Simulation summary

Formula	Space group	Case	experimental value	Theory	Remark	Result
AlLu₂O₆Sc	C2/m, no. 12	-	-	N12	-	mean electronic relative permittivity 4.305; long-wavelength refractive index (mean over directions) 2.075
MgNb₂	I4/mmm, no. 139	-	-	PET-OMAD-S (machine-learned potential)	without LO-TO splitting	highest zone-center phonon frequency 280 cm-1
anatase (O₂Ti)	-	shear strain of +1.5% between the [001] and [110] directions	unstrained O2Ti (anatase, I41/amd): electron mass = 1 m_e (single crystal)	DFT-r2SCAN	-	mean electron effective mass 0.63 m_e
Co₂Cu₃Pt₂	C2/m, no. 12	+1.5% biaxial strain parallel to (001)	-	EAM (force field)	-	energy relative to the unstrained cell 4.181 meV/atom; mean in-plane stress, positive in tension 3.645 GPa
Ga₂La	P6/mmm, no. 191	-	-	DFT-r2SCAN	without LO-TO splitting	highest zone-center phonon frequency 246 cm-1
CGe₉Si₂	P3m1, no. 156	-	-	MACE-MPA-0 (machine-learned potential)	-	elastic constant C44 34.16 GPa; Poisson's ratio (Hill average) 0.265; Vickers hardness (empirical estimate) 5.962 GPa; longitudinal speed of sound in a polycrystal 5.107 km/s; transverse speed of sound in a polycrystal 2.889 km/s; elastic Debye temperature 346.1 K
SmMnGe	P4/nmm	on the lattice of SmMnSi	-	DFT-PBEsol	-	density of states within about 0.2 eV of the Fermi level 3.244 states/eV per atom; spin polarisation near the Fermi level 67.47 %; largest spin moment on one atom 5.472 μB
CuGa₃Nd	I4mm, no. 107	-	-	DFT-r2SCAN	-	formation energy -0.58 eV/atom
Be₂F₅K	C2, no. 5	-0.5% axial strain in the [001] direction	-	HSE06+BSE	-	binding energy of the lowest direct exciton 2.084 eV; energy of the lowest bright exciton 7.417 eV; refractive index at 589 nm with excitons 1.379
CdSe₂Te₂Zn₃	R3m, no. 160	-	-	DFT (LDA)	-	density of states within about 0.2 eV of the Fermi level 0.334 states/eV per atom
ClPrS	P4/nmm, no. 129	shear strain of +1.2% between the [110] and [001] directions	-	PBEsol+SOC	-	net magnetic moment 0.65 μB/atom
Au₂Cu₃	Fdd2, no. 43	-	-	PET-OMAD-S (machine-learned potential)	-	volume 13.7 Å³/atom
Ni₃Se₄V	P4̄2m, no. 111	(001) biaxial strain, ε_∥ = +2%, ε_⊥ = 0	-	DFT-r2SCAN	-	density of states within about 0.2 eV of the Fermi level 1.033 states/eV per atom; energy relative to the unstrained cell 4.433 meV/atom; mean in-plane stress, positive in tension 1.785 GPa
orthorhombic AgAlO₂	-	-	volume = 12.73 Å³/atom (diffraction)	DFT-PBEsol	-	volume 12.6 Å³/atom
AsCuSSi	R3m, no. 160	-	-	DFT-r2SCAN	-	volume 19.0 Å³/atom
GaHfSc	P4/nmm, no. 129	with the lattice vectors of ScHfSn	-	DFT-r2SCAN	-	density of states within about 0.2 eV of the Fermi level 0.802 states/eV per atom